Magnesium incorporated on the aluminum sublattice in aluminium nitride (space group #136) was studied in r2SCAN with HSE06 band edges (remark: further charges may be stable), where its zero phonon line (electron capture at charge 0) equals 4.08 eV, its relaxation energy (electron capture at charge 0) equals 0.72 eV, its mean phonon energy (electron capture at charge 0) equals 76 meV, its lower bound on the Huang Rhys factor (electron capture at charge 0) equals 9.5, its classical barrier to nonradiative capture (electron capture at charge 0) equals 3.92 eV and its emission peak if radiative (electron capture at charge 0) equals 3.36 eV. The dysprosium vacancy in Cs3Tb2DyS6 (space group #12) (in the growth that favours it most) was studied in r2SCAN+rVV10 with HSE06 band edges (remark: further charges may be stable), where its formation energy with Fermi level at valence band top (charge -3) equals 7.64 eV. Within DFT-r2SCAN, magnesium incorporated on the indium sublattice next to sulfur incorporated on the phosphorus sublattice in zinc blende indium(III) phosphide is found to have a binding energy (positive if they attract) (Mg_In(-1) + S_P(+1) → Mg_In–S_P(0)) of 0.60 eV. Within DFT-r2SCAN, magnesium incorporated on the hafnium sublattice next to strontium incorporated on the hafnium sublattice in ordered Hf0.5Zr0.5O2 (space group #7) (an ordered alloy) (remark: the host may rearrange around Mg_Hf–Sr_Hf(-2)) is found to have a binding energy (positive if they attract) (Mg_Hf(-2) + Sr_Hf(0) → Mg_Hf–Sr_Hf(-2)) of 1.17 eV. Within r2SCAN with HSE06 band edges, S on As's site in Hf2RhIrAs2 (space group Pm) (site 1b at 0.12 0.5 0.88) is found to have a transition level above valence band (+1/0) of 0.56 eV and a transition level below conduction band (+1/0) of 0.00 eV. The copper interstitial in Cs4Mg3H10 (space group #64) was studied in r2SCAN with HSE06 band edges (remark: further charges may be stable), where its transition level above valence band (+3/+2) equals 0.69 eV, its transition level below conduction band (+3/+2) equals 3.58 eV, its transition level above valence band (+2/+1) equals 1.15 eV, its transition level below conduction band (+2/+1) equals 3.12 eV, its transition level above valence band (+1/0) equals 3.14 eV and its transition level below conduction band (+1/0) equals 1.13 eV. SrMo6Se4S4(011) (space group #1) (terminated by half a plane of Se, with S beneath and, on the other side, S-terminated, with half a plane of Se and Mo beneath) was studied in DFT-r2SCAN, where its mean surface energy equals 0.52 J/m² and its mean tensile surface stress averaged over directions equals 0.6 N/m. Mg on Ag's site in Ag2MgSiTe4 (space group I-42m) was studied in DFT-HSE06, where its transition level above valence band (+1/0) equals 1.40 eV and its transition level below conduction band (+1/0) equals 0.03 eV. Substitutional boron next to substitutional zinc in diamond cubic elemental silicon (space group #227) was studied in DFT-r2SCAN (remark: at or just beyond a band edge in HSE06), where its transition level above valence band (+1/0) equals -0.09 eV and its transition level above valence band (-2/-3) equals 0.99 eV. N on Se's site in SiSe2 (space group I-42d) was studied in r2SCAN+rVV10 with HSE06 band edges (remark: further charges may be stable), where its unpaired electrons (charge 0) equals 1 and its unpaired electrons (charge -1) equals 0.00. As measured, CaSiO3 (P-1) has a volume of 13.26 Å³/atom (diffraction). wollastonite (CaSiO3) (space group P-1) was studied in DFT-r2SCAN, where its volume equals 13.2 Å³/atom. The (011) surface of BeSiAsP (space group I212121) (ending in half a plane of As over Be, from the bulk band edges) was studied in DFT-HSE06, where its ionization energy equals 5.19 eV. pre-perovskite PbTiO3 (space group I4/m) was studied in r2SCAN with HSE06 band edges, where its p type limit above valence band equals 0.84 eV and its n type limit below conduction band equals 0.32 eV. Within DFT-HSE06, aluminum incorporated on the tin sublattice next to indium incorporated on the tin sublattice in rutile stannic oxide is found to have a transition level above valence band (0/-1) of 0.79 eV, a transition level below conduction band (0/-1) of 2.05 eV, a transition level above valence band (-1/-2) of 1.43 eV and a transition level below conduction band (-1/-2) of 1.41 eV. Within DFT-r2SCAN, the (111) surface of Sc6Mg2N (space group Fm-3m) (ending in Sc3Mg over N) is found to have an outer atoms move out from slab middle (Sc) of 0.03 Å and an outer atoms move out from slab middle (Mg) of -0.02 Å. Within DFT-r2SCAN, the (100) surface of Ni4PdAlP (space group P4/mmm) (ending in Ni2Al over Ni2PdP and, on the other side, ending in Ni2PdP over Ni2Al) is found to have a mean surface energy of 2.15 J/m² and a mean tensile surface stress averaged over directions of 1.7 N/m. Within r2SCAN+rVV10, BaSrCuGe (space group #160) is found to have a formation energy of -0.40 eV/atom. Within r2SCAN+rVV10 with HSE06 band edges, Li on Sr's site in SrCa3Te4 (space group Cmmm) (remark: further charges may be stable) is found to have a unpaired electrons (charge 0) of 1 and a unpaired electrons (charge -1) of 0.00. Ba3IrO6(001) (space group #12) (terminated by half a plane of Ba, with O beneath) was studied in DFT-r2SCAN, where its moment within spheres of topmost atoms (Ir) equals 1.10 μB. Y12Ni6Pb(100) (space group #204) (Ni-terminated, with 4 Y and Y4Ni4Pb beneath) was studied in DFT-r2SCAN, where its surface energy equals 1.23 J/m2. When Mo4O11 (Pnma) is measured, the volume is 15.04 Å³/atom (diffraction). orthorhombic Mo4O11 (space group #62) was studied in DFT-r2SCAN, where its volume equals 15.2 Å³/atom. Within DFT-r2SCAN, magnesium sulphate(112) (space group #63) (O-terminated, with O and O beneath, from the bulk band edges) is found to have an ionization energy of 8.58 eV. Within DFT-r2SCAN, NiCo2S4 (space group Fd-3m) is found to have a nearest neighbours (Ni–S) of 2.16 Å and a nearest neighbours (Co–S) of 2.24 Å. Within DFT-r2SCAN, half-Heusler NiZnSb(100) (Ni-terminated, with ZnSb beneath) is found to have a work function of 4.09 eV.